HSE06 hybrid DFT run on Cd7Se3Te4 (R3m), on the lattice of Hg7Se3Te4 finished: computed band-gap energy = 0.99 eV
DFT (PBEsol) run on TiTa2Sb (P42/mmc) finished: density of states N(E) averaged over approximately E_F ± 0.2 eV = 1.105 states/eV per atom, second-order elastic constant C11 = 293.9 GPa, second-order elastic constant C12 = 119.1 GPa, second-order elastic constant C13 = 117.5 GPa, second-order elastic constant C33 = 295.0 GPa, second-order elastic constant C44 = 20.51 GPa
RPA@r2SCAN run on InPd (P63/mmc) finished: formation enthalpy = -0.50 eV/atom; vs observed: InPd (Pm-3m): formation enthalpy -122.8 kJ/mol (powder, 320 K, liquid-tin solution calorimetry)
DFT (PBEsol) run on ordered Rb0.5K0.5Sr0.75Ca0.25Bi (Fmm2), fixed Rb2K2Sr3CaSb4 cell finished: computed min. direct gap = 0.833 eV
PBE0-1/3 run on Sr2ScSbO6 (C2/m) finished: V/N = 12.8 Å³ per atom
PET-OMat-S (machine-learned potential) run on MgLaPd2Al (I-4m2) finished: V/N = 20.9 Å³ per atom
r2SCAN meta-GGA run on Sr2CdO2ClBr (I4mm) finished: calculated density = 4.953 g/cm^3, mean nearest-neighbor separation = 2.524 Å, unit-cell edge length a = 4.329 Å, c lattice constant = 15.56 Å, avg. NN distance at the Cd site (4 neighbors) = 2.165 Å
DFT (PBEsol) run on Sc2AgAl (P4/mmm), on the lattice of Sc2CuAl finished: density of states N(E) averaged over approximately E_F ± 0.2 eV = 0.674 states/eV per atom, mean Fermi velocity ⟨v_F⟩ = 3.085 10⁵ m/s, direction-averaged ω_p = 3.806 eV, free-carrier plasma energy in the ab plane = 3.672 eV, intraband plasma frequency ω_p (E ∥ c) = 4.061 eV, bulk resistivity × MFP, directional mean = 14.41 10⁻¹⁶ Ω m²
r2SCAN meta-GGA run on Cu2CdSiSeTe3 (Cm) (remark: without LO-TO splitting) finished: highest phonon wavenumber at q = 0 (without LO–TO splitting) = 367 1/cm
HSE06 hybrid DFT run on HfMo2C2N (P3m1) finished: computed band-gap energy = 0.00 eV
rVV10 run on TiSHI (R3m) (remark: without LO-TO splitting) finished: highest phonon wavenumber at q = 0 (without LO–TO splitting) = 908 1/cm
r2SCAN+D3(BJ)-ATM run on LaY4Ta2O12 (Cm) finished: formation enthalpy = -3.64 eV/atom
DFT (PBEsol) run on K3Au2Br (P4/mmm) finished: lowest optical phonon frequency at Γ (imaginary shown as negative) = 35.72 1/cm
HISS+SOC run on SnGe5Si2 (Cmm2), +3% biaxial strain in the (001) plane (remark: doubtful) finished: computed band-gap energy = 0.40 eV
PET-OMat-S (machine-learned potential) run on ordered Hf0.5Ti0.5Zn2Al (P-6m2) finished: V/N = 16.5 Å³ per atom
Hartree-Fock+SOC run on NaLa2TaS5O (P1) finished: computed band-gap energy = 7.97 eV